First-principles data

Task: estimate the PET-OMat-S (machine-learned potential) result for intermetallic Zr₄V₄W₃Re (space group C2/m, no. 12).
Answer: shear modulus (Hill average) 49.64 GPa and Young's modulus (Hill average) 135.2 GPa

Q: What does PET-OMat-S+D3(BJ) (machine-learned potential) give for TiSi5N8 (space group I-4)?
A: The shear modulus (Hill average) is 105.4 GPa, the Young's modulus (Hill average) is 275.2 GPa, the elastic constant C11 is 317.3 GPa, the elastic constant C12 is 222.2 GPa, the elastic constant C13 is 186.5 GPa and the elastic constant C33 is 307.8 GPa.

Task: estimate the SevenNet-l3i5 (machine-learned potential) result for Pb3HfTi2O9 (space group P4mm) (remark: doubtful: it relaxed to a cell whose proportions differ from the given one's by over 8%).
Answer: shear modulus (Hill average) 25.60 GPa, Young's modulus (Hill average) 66.75 GPa, elastic constant C11 194.0 GPa, elastic constant C12 85.79 GPa, elastic constant C13 60.58 GPa and elastic constant C33 33.98 GPa

Q: What does PET-OMat-S (machine-learned potential) give for intermetallic BaPd₂ (space group Fd3̄m, no. 227) (lattice parameters set to CaPd₂ values)?
A: The shear modulus (Hill average) is 48.57 GPa, the Young's modulus (Hill average) is 131.2 GPa, the elastic constant C11 is 196.5 GPa, the elastic constant C12 is 121.3 GPa, the elastic constant C44 is 57.67 GPa and the Poisson's ratio (Hill average) is 0.351.

Task: estimate the GFN1-xTB (tight binding) result for Ti (space group P6/mmm).
Answer: shear modulus (Hill average) 40.62 GPa, Young's modulus (Hill average) 111.3 GPa, energy relative to the hcp structure 153.8 meV/atom, Poisson's ratio (Hill average) 0.370, longitudinal speed of sound in a polycrystal 6.723 km/s and transverse speed of sound in a polycrystal 3.055 km/s
Experimentally, it has a shear modulus of 60 GPa (polycrystal, resonant ultrasound) and a Young's modulus of 152 GPa (polycrystal, resonant ultrasound). Experimentally, Ti (P63/mmc) has a Poisson's ratio of 0.321 (293 K), a longitudinal speed of sound of 6070 m/s (298 K) and a transverse speed of sound of 3182 m/s (293 K).

Q: What does PET-OMat-S (machine-learned potential) give for CsKCr₄As₄ (cesium potassium chromium arsenide) (space group C2/m, no. 12)?
A: The shear modulus (Hill average) is 24.91 GPa and the Young's modulus (Hill average) is 63.66 GPa.

Q: What does PET-MAD-S 1.6 (machine-learned potential) give for Hg₂Zn₃S₃Se₂ (space group R3m, no. 160)?
A: The shear modulus (Hill average) is 22.70 GPa and the Young's modulus (Hill average) is 60.52 GPa.

Q: What does MACE-MPA-0 (machine-learned potential) give for Li5TiNAs2 (space group P4/mmm)?
A: The shear modulus (Hill average) is 36.69 GPa, the Young's modulus (Hill average) is 87.73 GPa, the elastic constant C11 is 69.21 GPa, the elastic constant C12 is 21.94 GPa, the elastic constant C13 is 31.10 GPa and the elastic constant C33 is 160.8 GPa.

Q: What does MACE-MPA-0 (machine-learned potential) give for Sc₂TeO₆ (space group R3̄, no. 148)?
A: The shear modulus (Hill average) is 38.03 GPa, the Young's modulus (Hill average) is 88.44 GPa, the elastic constant C11 is 99.50 GPa, the elastic constant C12 is 36.43 GPa, the elastic constant C13 is -10.37 GPa and the elastic constant C33 is 163.7 GPa.

Q: What does PET-OMat-S (machine-learned potential) give for CdMnO2 (space group P3m1)?
A: The shear modulus (Hill average) is 22.10 GPa, the Young's modulus (Hill average) is 61.67 GPa, the elastic constant C11 is 131.9 GPa, the elastic constant C12 is 85.48 GPa, the elastic constant C13 is 83.95 GPa and the elastic constant C33 is 114.4 GPa.

Q: What does PET-OMat-S (machine-learned potential) give for TaV₄N₅ (tantalum vanadium nitride) (space group P6̄m2, no. 187)?
A: The shear modulus (Hill average) is 243.1 GPa, the Young's modulus (Hill average) is 590.9 GPa, the elastic constant C11 is 667.5 GPa, the elastic constant C12 is 165.0 GPa, the elastic constant C13 is 157.6 GPa and the elastic constant C33 is 832.6 GPa.

Q: What does PET-OMat-S (machine-learned potential) give for HfTi₂N₃ (hafnium titanium nitride) (space group C2/m, no. 12) (C2/m site ordering)?
A: The shear modulus (Hill average) is 143.3 GPa, the Young's modulus (Hill average) is 361.6 GPa, the highest zone-centre vibration of the computed cell is 591.5 cm⁻¹, the energy relative to the Immm order is 2.621 meV/atom, the Poisson's ratio (Hill average) is 0.262 and the longitudinal speed of sound in a polycrystal is 7.260 km/s.

Task: estimate the PET-OMat-S (machine-learned potential) result for Na₂MgMn₃O₈ (sodium magnesium manganese oxide) (space group R3̄m, no. 166).
Answer: shear modulus (Hill average) 47.54 GPa, Young's modulus (Hill average) 124.8 GPa, elastic constant C11 194.3 GPa, elastic constant C12 70.42 GPa, elastic constant C13 68.30 GPa and elastic constant C33 196.1 GPa

Task: estimate the PET-OMat-S (machine-learned potential) result for RuNi₃GeSi₃ (space group Pm, no. 6).
Answer: shear modulus (Hill average) 80.61 GPa, Young's modulus (Hill average) 208.8 GPa, Poisson's ratio (Hill average) 0.295, longitudinal speed of sound in a polycrystal 6.305 km/s, transverse speed of sound in a polycrystal 3.400 km/s and elastic Debye temperature 481.6 K

Task: estimate the MACE-MPA-0 (machine-learned potential) result for HfWO₅ (hafnium tungsten oxide) (space group C2, no. 5).
Answer: shear modulus (Hill average) 64.92 GPa, Young's modulus (Hill average) 165.2 GPa, Poisson's ratio (Hill average) 0.272, longitudinal speed of sound in a polycrystal 5.000 km/s, transverse speed of sound in a polycrystal 2.796 km/s and elastic Debye temperature 397.9 K

Q: What does SevenNet-0+D3(BJ) (machine-learned potential) give for W₄Se₅Te₃ (space group P3m1, no. 156)?
A: The shear modulus (Hill average) is 17.73 GPa, the Young's modulus (Hill average) is 48.01 GPa, the elastic constant C11 is 127.9 GPa, the elastic constant C12 is 78.82 GPa, the elastic constant C13 is 22.90 GPa and the elastic constant C33 is 57.14 GPa.

Task: estimate the PBEsol result for TiSiO₄ (space group F4̄3m, no. 216).
Answer: shear modulus (Hill average) 25.66 GPa, Young's modulus (Hill average) 71.70 GPa, elastic constant C11 138.6 GPa, elastic constant C12 104.6 GPa and elastic constant C44 33.87 GPa

Q: What does SevenNet-l3i5 (machine-learned potential) give for WVGeSi₃ (space group P4mm, no. 99)?
A: The shear modulus (Hill average) is 88.41 GPa, the Young's modulus (Hill average) is 232.4 GPa, the elastic constant C11 is 280.0 GPa, the elastic constant C12 is 232.0 GPa, the elastic constant C13 is 95.17 GPa and the elastic constant C33 is 476.1 GPa.

Task: estimate the PET-OMat-S (machine-learned potential) result for HfGe₄SiN₈ (space group C2/m, no. 12).
Answer: shear modulus (Hill average) 143.6 GPa and Young's modulus (Hill average) 348.2 GPa

Task: estimate the PET-OMat-S (machine-learned potential) result for Co₃Ni₂Si₁₀ (cobalt nickel silicide) (space group Immm, no. 71).
Answer: shear modulus (Hill average) 52.51 GPa, Young's modulus (Hill average) 141.4 GPa, Poisson's ratio (Hill average) 0.346, longitudinal speed of sound in a polycrystal 6.725 km/s, transverse speed of sound in a polycrystal 3.262 km/s and elastic Debye temperature 465.3 K

Task: estimate the PET-OMat-S+D3(BJ) (machine-learned potential) result for InGaAlN₃ (indium gallium aluminum nitride) (space group Cm, no. 8).
Answer: shear modulus (Hill average) 86.39 GPa, Young's modulus (Hill average) 219.9 GPa, Poisson's ratio (Hill average) 0.273, Vickers hardness (empirical estimate) 13.04 GPa, longitudinal speed of sound in a polycrystal 7.008 km/s and transverse speed of sound in a polycrystal 3.918 km/s

Task: estimate the SevenNet-0 (machine-learned potential) result for CGe4Si7 (space group Cm).
Answer: shear modulus (Hill average) 31.78 GPa, Young's modulus (Hill average) 83.64 GPa, Poisson's ratio (Hill average) 0.316, Vickers hardness (empirical estimate) 4.799 GPa, longitudinal speed of sound in a polycrystal 5.763 km/s and transverse speed of sound in a polycrystal 2.989 km/s

Task: estimate the PW91 result for wurtzite InP.
Answer: shear modulus (Hill average) 30.94 GPa, Young's modulus (Hill average) 79.09 GPa, elastic constant C11 104.3 GPa, elastic constant C12 42.33 GPa and elastic constant C13 30.51 GPa
Experiment gives InP (F-43m) a shear modulus of 34.3 GPa (isotropic average of measured elastic constants) and a Young's modulus of 95 GPa (polycrystal).

Q: What does PBE give for SnSi₂ (tin silicide) (space group I4̄m2, no. 119)?
A: The shear modulus (Hill average) is 43.72 GPa, the Young's modulus (Hill average) is 106.8 GPa, the elastic constant C11 is 128.4 GPa, the elastic constant C12 is 21.22 GPa and the elastic constant C13 is 41.85 GPa.